Ba2Zn7In in P-4m2 by vdW-DF3-opt2 → DOS within ~0.2 eV of EF 0.667 states/eV per atom
MoCo3 in P-6m2 by r2SCAN meta-GGA → DOS within ~0.2 eV of EF 0.980 states/eV per atom, average Fermi velocity 3.227 10⁵ m/s, spin polarisation near the Fermi level -45.76 %, largest atomic spin magnetic moment 1.953 μB
TaAl2 in P6422 by OFR2 → DOS within ~0.2 eV of EF 0.665 states/eV per atom
UGeS in P4/nmm by r2SCAN meta-GGA → DOS within ~0.2 eV of EF 1.130 states/eV per atom, spin polarisation near the Fermi level 86.79 %, largest atomic spin magnetic moment 2.199 μB; vs observed: ordered moment = 1.26 μB (for U, 4 K, neutron powder diffraction)
Ga3AlPSb3 in R3m, +1% biaxial strain in the (0001) plane, other dimensions held by GGA-PBEsol → DOS within ~0.2 eV of EF 0.048 states/eV per atom, strain energy per atom 2.055 meV per atom, average in-plane stress (tensile positive) 1.315 GPa
La3Pt2AuIn3 in P-62m by r2SCAN meta-GGA → DOS within ~0.2 eV of EF 0.614 states/eV per atom
1T-SiTe2 in P-3m1, +2.4% uniaxial strain along [1-100], other dimensions held by rVV10 → DOS within ~0.2 eV of EF 0.550 states/eV per atom, average Fermi velocity 4.466 10⁵ m/s, strain energy per atom 3.926 meV per atom, σ (uniaxial, tension positive) 1.604 GPa
BaVH6 in R-3 by DFT-LDA → DOS within ~0.2 eV of EF 0.803 states/eV per atom, spin polarisation near the Fermi level 93.67 %, largest atomic spin magnetic moment 1.055 μB
HfZrSi2 in P4/mmm, +3% uniaxial strain along [100] by r2SCAN meta-GGA → DOS within ~0.2 eV of EF 0.198 states/eV per atom, average Fermi velocity 4.269 10⁵ m/s, strain energy per atom 4.732 meV per atom, σ (uniaxial, tension positive) 2.767 GPa
CaPdPO6 in P312, under biaxial strain of -3.6% in the (0001) plane, other dimensions fixed by r2SCAN+rVV10 (remark: doubtful: the average over energy may be far from the value at the Fermi level itself, and can even change the other way) → DOS within ~0.2 eV of EF 0.641 states/eV per atom
FeCo2Ge4 in C2/m, +2.4% biaxial strain in the (001) plane, other dimensions held by r2SCAN meta-GGA → DOS within ~0.2 eV of EF 0.340 states/eV per atom, spin polarisation near the Fermi level -21.72 %, largest atomic spin magnetic moment 1.424 μB
Sr2LiAuIn4 in Amm2 by vdW-DF-cx → DOS within ~0.2 eV of EF 0.451 states/eV per atom